formula & symmetry & experiment & functional & average volume per atom [Å³/atom] \\
\hline
monoclinic KTlAg$_{6}$Se$_{4}$ & Cm, #8 & - & LAK & 26.1 \\
rock-salt scandium(III) nitride & - & volume = 11.39 Å³/atom (diffraction) & r2SCAN meta-GGA & 11.5 \\
trigonal ordered In$_{0.5}$Ga$_{0.5}$As & P3m1, #156 & - & DFT (PBE) & 26.6 \\
tetragonal CuMgZnGaS$_{4}$ & I$\bar{4}$, #82 & - & DFT (PBE) & 20.5 \\
orthorhombic CdAsP & I2$_{1}$2$_{1}$2$_{1}$, #24 & - & r2SCAN meta-GGA & 23.9 \\
orthorhombic Mo$_{2}$WSn$_{6}$ & C222, #21 & - & DFT-LDA & 18.7 \\
rhombohedral K$_{2}$Sn$_{2}$O$_{3}$ & R$\bar{3}$m, #166 & volume = 21.28 Å³/atom (diffraction) & DFT-LDA & 19.9 \\
orthorhombic Al$_{3}$P$_{2}$As & Imm2, #44 & - & GFN1-xTB (tight binding) & 21.4 \\
tetragonal Co$_{2}$HfSi$_{2}$ & I4/mmm, #139 & - & DFT (PBEsol) & 13.0 \\
C54 titanium digermanide & - & volume = 15.97 Å³/atom (diffraction) & PET-OMat-S (machine-learned potential) & 16.2 \\
β-brass (CuZn) & Pm-3m & volume = 12.77 Å³/atom (diffraction) & rSCAN & 12.5 \\
monoclinic SnGe$_{3}$Si$_{8}$ & Cm, #8 & - & PET-OMat-S (machine-learned potential) & 22.3 \\
cubic Li$_{3}$TlTe$_{3}$ & Pm$\bar{3}$m, #221 & - & DFT (PBEsol) & 30.3 \\
monoclinic In$_{2}$GaAl$_{3}$P$_{6}$ & Cm, #8 & - & PET-MAD-S 1.6 (machine-learned potential) & 22.1 \\
trigonal CSi$_{3}$ & P3m1, #156 & - & DFT (PBEsol) & 14.6 \\
Cd4S2TeSe & Pm & - & PET-OMAD-S (machine-learned potential) & 27.7 \\